{"formula": "TiSr₂GeO₆", "sg": "Fm-3m", "xc": "DFT-LDA", "formation enthalpy [eV/atom]": -3.15}
{"formula": "Ru₄Nb₃TaLa₂", "sg": "C222", "xc": "DFT (PBEsol)", "mean density of states in a window of roughly ±0.2 eV centred on EF [states/eV per atom]": 0.786, "Hill-averaged shear modulus GH [GPa]": 36.94, "E_Hill [GPa]": 102.3, "Poisson's ratio (Voigt–Reuss–Hill average)": 0.385, "aggregate compressional wave velocity VP [km s⁻¹]": 4.598, "isotropic aggregate VS [km s⁻¹]": 1.989}
{"formula": "Pb3SeTe2", "sg": "P-3m1", "xc": "hybrid DFT (HSE06)", "theoretical E_gap [eV]": 0.92}
{"formula": "IrCu₃", "sg": "I4/mmm", "xc": "DFT (PBEsol)", "formation enthalpy [eV/atom]": 0.16}
{"formula": "CuIrAg", "sg": "P4/nmm", "xc": "PET-OMat-S (machine-learned potential)", "bulk modulus B0 [GPa]": 163}
{"formula": "NiIrBa₂O₆", "sg": "Fm-3m", "xc": "DFT (PBEsol)", "bulk modulus B0 [GPa]": 150}
{"formula": "GaAuZr", "sg": "F-43m", "xc": "WC", "theoretical minimum direct energy gap [eV]": 0.613}
{"formula": "CrGa2Te4", "sg": "P-3m1", "xc": "LDA+U", "mean density of states in a window of roughly ±0.2 eV centred on EF [states/eV per atom]": 0.317, "spin polarization P close to the Fermi level [%]": 57.56, "highest spin moment of any atom [μ_B]": 3.775}
{"formula": "LiMoOsAl", "sg": "F-43m", "case": "+1.2% biaxial strain in the (001) plane", "xc": "DFT-LDA", "average volume per atom [Å³/atom]": 13.5}
{"formula": "TlAgS", "sg": "Pnma", "xc": "hybrid DFT (HSE06)", "theoretical E_gap [eV]": 1.09}
{"formula": "Ca₂TeF₂", "sg": "I4/mmm", "xc": "N12-SX", "theoretical minimum direct energy gap [eV]": 3.169}
{"formula": "diamond-cubic Ge", "case": "at 2 GPa", "xc": "MS1", "theoretical E_gap [eV]": 0.54}
{"formula": "Sc3InGa2N6", "sg": "P3m1", "case": "on the lattice of Sc3InAl2N6", "xc": "GW (G0W0 from HSE06)", "theoretical minimum direct energy gap [eV]": 2.232}
{"formula": "Li2O", "sg": "Fm-3m", "case": "+3% uniaxial strain along [001]", "xc": "DFT (r2SCAN)", "static dielectric constant": 7.3, "measured": "unstrained Li2O (Fm-3m): static permittivity = 6 (at 7-15 GHz, before irradiation, microwave cavity perturbation)"}
{"formula": "Al₂GaInSb₂As₂", "sg": "Cm", "xc": "DFT (r2SCAN)", "average distance d_avg from As to the 4 nearest atoms [Å]": 2.522, "average distance d_avg from Sb to the 4 nearest atoms [Å]": 2.699}
{"formula": "BaCuBiSe3", "sg": "P21/m", "xc": "DFT (PBEsol)", "softest optical mode frequency at q = 0 (negative if unstable) [cm^-1]": 34.42}
{"formula": "Ag₃ZnPt₄La₂", "sg": "C222", "case": "+2% biaxial strain in the (100) plane, other dimensions held", "xc": "hybrid DFT (HSE06)", "mean density of states in a window of roughly ±0.2 eV centred on EF [states/eV per atom]": 0.278, "strain energy [meV atom⁻¹]": 11.87, "half-trace of the in-plane stress tensor (compression negative) [GPa]": 4.316}
{"formula": "ScBiS₃", "sg": "P2₁/m", "xc": "hybrid DFT (HSE06)", "remark": "doubtful: it includes the strain energy of another functional's geometry", "formation enthalpy [eV/atom]": -1.26}
{"formula": "IrLu", "sg": "P6₃/mmc", "xc": "DFT (r2SCAN)", "average volume per atom [Å³/atom]": 21.6, "measured": "IrLu (Pm-3m): volume = 18.50 Å³/atom (diffraction)"}
{"formula": "TiGe2", "sg": "P6222", "xc": "DFT (r2SCAN)", "D_calc [g cm⁻³]": 6.772, "mean nearest-neighbor separation [Å]": 2.668, "lattice constant a [Å]": 4.918, "c-axis length [Å]": 6.782, "mean bond length between the Ti site and its 10 nearest neighbours [Å]": 2.772, "measured": "TiGe2 (TiSi2 type, Fddd): density = 6.69 g/cm³ (X-ray)"}
{"formula": "ThCu₂Br₆", "sg": "P-31m", "xc": "r2SCAN+D3(BJ)", "theoretical minimum direct energy gap [eV]": 2.412}
{"formula": "AlLuMgO₄", "sg": "Imma", "xc": "MACE-MPA-0 (machine-learned potential)", "Hill-averaged shear modulus GH [GPa]": 76.15, "E_Hill [GPa]": 195.8, "Poisson's ratio (Voigt–Reuss–Hill average)": 0.285, "aggregate compressional wave velocity VP [km s⁻¹]": 6.549, "isotropic aggregate VS [km s⁻¹]": 3.589, "Debye temperature from elastic constants [K]": 525.6}
{"formula": "AlIn₃As₄", "sg": "R3m", "xc": "DFT-LDA", "remark": "doubtful: the gap is so narrow that the bands may be crossed or inverted", "theoretical E_gap [eV]": 0.05}
{"formula": "GaPtV", "sg": "P6₃/mmc", "xc": "PET-OMat-S (machine-learned potential)", "remark": "not the ground state", "second-order elastic constant C44 [GPa]": 34.70, "Poisson's ratio (Voigt–Reuss–Hill average)": 0.358, "aggregate compressional wave velocity VP [km s⁻¹]": 4.428, "isotropic aggregate VS [km s⁻¹]": 2.082, "Debye temperature from elastic constants [K]": 284.3}
{"formula": "Ru₆NbTa", "sg": "P4/mmm", "xc": "DFT (PBEsol)", "formation enthalpy [eV/atom]": -0.15}
{"formula": "CV₂", "sg": "P-3m1", "case": "+3.6% shear strain between [0001] and [1-100]", "xc": "MACE-MPA-0 (machine-learned potential)", "strain energy [meV atom⁻¹]": 2.278, "shear stress component [GPa]": 1.754}
{"formula": "VBaPO₆", "sg": "P312", "xc": "r2SCAN+D3(BJ)", "reciprocal of the direction-averaged inverse hole effective mass [mₑ]": 1.355}
{"formula": "BaMg2As2", "sg": "Fddd", "xc": "DFT (r2SCAN)", "formation enthalpy [eV/atom]": -1.09}
{"formula": "SnPb₂MgTe₂S₂", "sg": "P2/m", "xc": "DFT-LDA", "average volume per atom [Å³/atom]": 26.6}
{"formula": "AlAgO₂", "sg": "I-42d", "xc": "RPA@r2SCAN", "ΔE (vs. P63/mmc phase) [meV atom⁻¹]": 83.68}
{"formula": "Heusler ZrAu2In", "sg": "Fm-3m", "xc": "vdW-DF2", "average volume per atom [Å³/atom]": 21.8, "measured": "volume = 19.05 Å³/atom (diffraction)"}
{"formula": "Cl", "sg": "P21/c", "xc": "HSE06+D3(BJ)", "remark": "doubtful: it relaxed to a cell whose proportions differ from the given one's by over 8%", "average volume per atom [Å³/atom]": 29.2, "measured": "Cl (Cmce): volume = 29.05 Å³/atom (diffraction)"}